At the DFT (PBEsol) level, CsRb2YI6 [R3, No. 146] (remark: doubtful) shows a harmonic mean of the directional hole effective masses of 4.848 m₀. According to mTASK, BaVNiP2 [I-4m2, No. 119] ((110) in-plane biaxial strain of +1.6%) has a DOS near EF (about ±0.2 eV) of 0.312 states/eV per atom, a spin polarization near EF of 14.15 % and a maximum spin magnetic moment on a single atom of 1.793 μB. At the DFT (PBEsol) level, LaCu2Ga [R-3m, No. 166] shows a DOS near EF (about ±0.2 eV) of 0.709 states/eV per atom, an average Fermi velocity of 4.056 10⁵ m/s, a G_Hill of 30.72 GPa, a Young's modulus (Voigt–Reuss–Hill average) of 81.97 GPa, a stiffness matrix element C11 of 154.2 GPa and a stiffness matrix element C12 of 61.63 GPa. According to DFT (PBEsol), RbNa2NbO4 [I-42m, No. 121] (remark: doubtful) has a harmonic mean of the directional hole effective masses of 3.849 m₀. According to SCAN+rVV10, BaRhGeSi2 [I4mm, No. 107] has a DOS near EF (about ±0.2 eV) of 0.376 states/eV per atom. At the DFT (PBEsol) level, YVO4 (yttrium orthovanadate) [Cmcm, No. 63] shows a bulk modulus B of 70 GPa. When YVO4 (I41/amd) is measured, the bulk modulus is 138 GPa. According to r2SCAN meta-GGA, FrNiH [Cmcm] has an E_form of 0.11 eV/atom. According to r2SCAN meta-GGA, Mg2LaSc3Zr2O2 [Fmmm, No. 69] (remark: doubtful: the cell and its end members may not have kept one structure) has a mixing enthalpy with respect to P4/mmm MgSc2ZrO and P4/mmm MgLa2ZrO of 26.54 meV/atom. At the WC level, Ta3Ni [Pm-3n] shows a volume per atom of 16.0 Å³ per atom. At the DFT (PBEsol) level, Ta2O5 (tantalum pentoxide) [Pmmn, No. 59] (uniaxial strain ε = -2% along [001]) shows a maximum zone-centre vibrational frequency of the computational cell of 993.2 1/cm, a strain energy per atom of 10.19 meV/atom and a uniaxial tensile stress (negative in compression) of -13.13 GPa. At the r2SCAN meta-GGA level, Pd4PtAg4 [I4/mmm, No. 139] (uniaxial strain ε = +2% along [001]) shows a calculated E_gap of 0.00 eV. At the r2SCAN meta-GGA level, Pd5Ag2Cu [I4/mmm] shows a ρab (phonon-limited, 300 K) of 4.686 μΩ-cm, a c-axis ρe-ph at 300 K of 5.690 μΩ-cm, an e-ph coupling constant of 0.179 and a mean free path of electrons at 300 K of 22.51 nm. According to HSE06 hybrid DFT, Ni3Pd [I4/mmm] has a DOS near EF (about ±0.2 eV) of 0.472 states/eV per atom, a spin polarization near EF of -56.17 %, a G_Hill of 60.22 GPa, a Young's modulus (Voigt–Reuss–Hill average) of 158.9 GPa, a stiffness matrix element C11 of 188.7 GPa and a stiffness matrix element C12 of 129.8 GPa. At the DFT-LDA level, Pb3SnO6 [R-3, No. 148] (external pressure of 3 GPa) shows a volume per atom of 13.5 Å³ per atom. According to r²SCAN+D3(BJ), ordered InSe0.5S0.5 [Cm, No. 8] (+2% strain along the [010] axis, no transverse cell relaxation) has a mean nearest-neighbour distance of 2.593 angstrom, a shortest Se–neighbor distance in the first coordination shell of 2.664 angstrom and a longest Se bond length in the first coordination shell of 2.690 angstrom. According to r2SCAN meta-GGA, W5VN6 [P-6m2, No. 187] has an E_form of -0.38 eV/atom. According to MACE-MPA-0 (machine-learned potential), SrNiCuZn [R3m, No. 160] has a lowest zone-centre optic mode frequency (negative when imaginary) of 62.13 1/cm. At the DFT (PBEsol) level, PbZnSSe [P6_3mc, No. 186] (remark: doubtful) shows a harmonic mean of the directional hole effective masses of 0.549 m₀. At the PET-OMat-S (machine-learned potential) level, Zr4AgAl3 [I4/mmm, No. 139] shows a bulk modulus B of 98 GPa. At the r2SCAN meta-GGA level, NbMoN [P4/nmm, No. 129] shows a lowest zone-centre optic mode frequency (negative when imaginary) of 141.7 1/cm. At the HSE12+SOC level, BaMgGe [P4/nmm] shows a volume per atom of 28.8 Å³ per atom. Experimentally, it has a volume of 28.42 Å³/atom (diffraction). According to MS-PBEl, 1T-silicon ditelluride ((0001) in-plane biaxial strain of +2.4%) has a calculated E_gap of 0.00 eV. According to DFT (PBEsol), RhAl3S6 [R-3] has a bulk modulus B of 83 GPa. At the HSE06 hybrid DFT level, TaAu5 [C2/m, No. 12] ((001) in-plane biaxial strain of +3%) (remark: without LO-TO splitting) shows a highest-frequency Γ mode without LO–TO splitting of 147 1/cm. According to r²SCAN+D3(BJ), ordered Cd0.25Hg0.75O [Pm, No. 6] ((010) in-plane biaxial strain of -2%) has a longest O bond length in the first coordination shell of 2.152 angstrom and a lattice strain perpendicular to the (010) planes of 2.540 %. At the DFT-LDA level, Al3AsSb2 [P6_3mc, No. 186] shows a volume per atom of 26.3 Å³ per atom. At the r2SCAN meta-GGA level, B3 magnesium selenide shows an a of 5.939 angstrom, a ρ of 3.275 g/cm3, a mean nearest-neighbour distance of 2.572 angstrom, a shortest Se–neighbor distance in the first coordination shell of 2.572 angstrom and a longest Se bond length in the first coordination shell of 2.572 angstrom. In the lab, MgSe (rock salt, Fm-3m) shows a density of 4.21 g/cm³. According to DFT (PBEsol), zircon-type hafnium silicate has a bulk modulus B of 235 GPa. According to r2SCAN meta-GGA, full-Heusler MnCo2Al (+2.4% biaxial strain parallel to (111), zero out-of-plane strain) has a lowest zone-centre optic mode frequency (negative when imaginary) of 214.3 1/cm. At the PET-OMAD-S (machine-learned potential) level, RbLiMgTe2 [I-4m2] shows an E_form of -1.04 eV/atom. At the N12-SX level, Ca3Mg3In2 [P-62m, No. 189] shows a calculated E_gap of 0.00 eV. According to PET-OMAD-S (machine-learned potential), CsNa2As [Fm-3m] (remark: without LO-TO splitting) has a highest-frequency Γ mode without LO–TO splitting of 145 1/cm.